## ordered Ba₀.₇₅Sr₀.₂₅Po (Pm3̄m)
DFT-PBEsol results
bulk modulus: 29 GPa

## NiZn₆ intermetallic (Cmcm), neutral missing zinc atom (next to 2 Ni and 7 Zn), 28-site supercell, μ_Ni at the Ni-rich limit
DFT-PBEsol results
formation energy: 1.22 eV

## RhAsTe (P213), (001) surface, 6.2 Å film
DFT-PBEsol results
surface energy: 0.98 J/m2

## scandium gallium oxide Sc₃GaO (Pmmm)
DFT-PBEsol results
bulk modulus: 99 GPa

## titanium aluminum carbide Ti₃AlC (Pm3̄m), bromine-for-carbon substitution, dopant: Br, 25%
DFT-r2SCAN results
density of states within about 0.4 eV of the Fermi level: 0.762 states/eV per atom

## Nb3S4 (P-3m1), Mo substituting for Nb (site 1 of 2), 1 in 12
r2SCAN+D3(BJ) results
density of states within about 0.4 eV of the Fermi level: 0.322 states/eV per atom

## Sc₂AuAl₃ intermetallic (P6₃/mmc), (101̄0) surface, t_film = 4.6 Å
DFT-HSE06 results
theoretical band gap: 0.00 eV

## SrCa₂Al intermetallic, slab model of the (110) surface, film thickness ~8 Å, plane indexed on the ordered lattice, La replacing the outermost Ca atoms
DFT-HSE06 results
density of states within about 0.2 eV of the Fermi level: 0.885 states/eV per atom

## AgCuSnTe3 (P21/m), neutral Cu vacancy, 24-atom cell
DFT-r2SCAN results
remark: doubtful: the cells may differ in a second way, such as a distortion that only some of them made, so their differences needn't come from the stated change
density of states within about 0.4 eV of the Fermi level: 0.472 states/eV per atom

## RbMgSb (P4/nmm)
DFT-r2SCAN results
volume: 34.1 Å³/atom

## L12 ScRh₃, (311) surface, t_film = 3.5 Å
r2SCAN+rVV10 results
density of states within about 0.2 eV of the Fermi level: 1.586 states/eV per atom

## LaPt4CuGa2 (R-3m), Zn substituting for Ga, 1 in 8
DFT-PBEsol results
substitution energy: 0.56 eV

## zirconium niobium carbide Zr₄NbC₄ (I4/m)
r2SCAN+SOC results
density of states within about 0.2 eV of the Fermi level: 0.466 states/eV per atom

## Ti2MoMn3 (P4/mmm)
WC results
density of states within about 0.2 eV of the Fermi level: 0.786 states/eV per atom
largest spin moment on one atom: 0.074 μB

## YScIr intermetallic (P6̄2m), (101̄0) surface, t_film = 6.1 Å
vdW-DF-C09 results
theoretical band gap: 0.00 eV

## strontium platinum phosphide Sr₄Pt₃P (Pmm2), lanthanum-for-strontium substitution (next to 4 P and 3 Pt), 1/16 substitution
DFT-r2SCAN results
density of states within about 0.4 eV of the Fermi level: 0.329 states/eV per atom

## Pb2Sn2S3Te (P-1), neutral S vacancy (next to 2 Pb and 4 Sn), 32-atom cell, from the pure elements
DFT-r2SCAN results
formation energy: 1.98 eV

## Mo2Ru2CN (Pm), neutral N-on-Ru antisite (next to 2 C and 1 N), 36-atom cell
DFT-r2SCAN results
mean outward shift of the defect site's first shell of neighbours: 0.026 Å
largest shift of a host atom: 0.119 Å

## YAu₂GaAl intermetallic (P4/nmm), neutral missing gallium atom, 30-atom cell, μi = μi(pure element)
AM05 results
remark: doubtful: it includes the strain energy of another functional's geometry
formation energy: 1.65 eV

## kesterite AgCuZnSnSe₄, hafnium-for-tin substitution, 1/4 substitution
rev-vdW-DF2 results
remark: doubtful: it includes the strain energy of another functional's geometry
substitution energy: -1.95 eV

## cesium tin antimonide CsSnSb (P6₃mc), silicon-for-antimony substitution, 1/8 substitution
PBEsol+D3(BJ) results
remark: doubtful: it includes the strain energy of another functional's geometry
substitution energy: 1.17 eV

## monoclinic cobalt metagermanate, neutral germanium-on-cobalt antisite defect (site 2 of 2), 40-atom host supercell
r2SCAN+rVV10 results
net spin moment of the cell: 21 μB
largest spin moment on one atom: 2.644 μB

## Fe2P (Pnma), (001) surface, 12.9 Å film
DFT-HSE06 results
density of states within about 0.2 eV of the Fermi level: 0.209 states/eV per atom
spin polarisation near the Fermi level: 22.77 %
largest spin moment on one atom: 2.962 μB

## Sr₂Pd₄AuGa₃ intermetallic (P4̄m2)
PET-MAD-S 1.6 (machine-learned potential) results
shear modulus (Hill average): 16.87 GPa
Young's modulus (Hill average): 47.50 GPa
elastic constant C11: 113.2 GPa
elastic constant C12: 53.71 GPa
elastic constant C13: 84.13 GPa
elastic constant C33: 121.6 GPa

## Cu3Ge (Pm-3m)
DFT-r2SCAN results
density of states within about 0.4 eV of the Fermi level: 0.318 states/eV per atom

## Ga4Al2P3Sb3 (P3m1), neutral Ga vacancy (site 2 of 4), 36-atom cell
B3LYP results
remark: doubtful
theoretical gap between filled and empty levels: 0.000 eV
net spin moment of the cell: 0.500 μB
largest spin moment on one atom: 0.075 μB

## Ru3Rh3Co (R3m), (11-20) surface, 5.3 Å film
DFT-r2SCAN results
density of states within about 0.2 eV of the Fermi level: 1.168 states/eV per atom
spin polarisation near the Fermi level: -18.25 %
largest spin moment on one atom: 2.241 μB

## SnAsSe₃ (P6₃mc), 2D form, 3-layer slab
r2SCAN+D3(BJ) results
density of states within about 0.2 eV of the Fermi level: 0.496 states/eV per atom

## lithium vanadium oxide LiVO₂ (I4₁/amd), neutral oxygen self-interstitial, 32-atom host supercell
DFT-PBEsol results
remark: doubtful: the cells may be in different spin or electronic states, so their differences needn't come from the stated change
largest spin moment on one atom: 1.147 μB

## SiSbTe₃ (R3̄), 2D form, 1-layer slab
HSE12s results
theoretical smallest direct gap: 1.827 eV
measured: bulk SiSbTe3 (R-3): band gap 0.6 eV (powder, optical absorption edge)

## strontium telluride (P6₃/mmc), (101̄0) surface, t_film = 15.9 Å
HISS+SOC results
remark: doubtful: it includes the strain energy of another functional's geometry
surface energy: 0.48 J/m2

## lanthanum zirconium arsenide LaZrAs (P4/nmm), (100) surface, t_film = 10.4 Å
mBEEF results
work function: 3.24 eV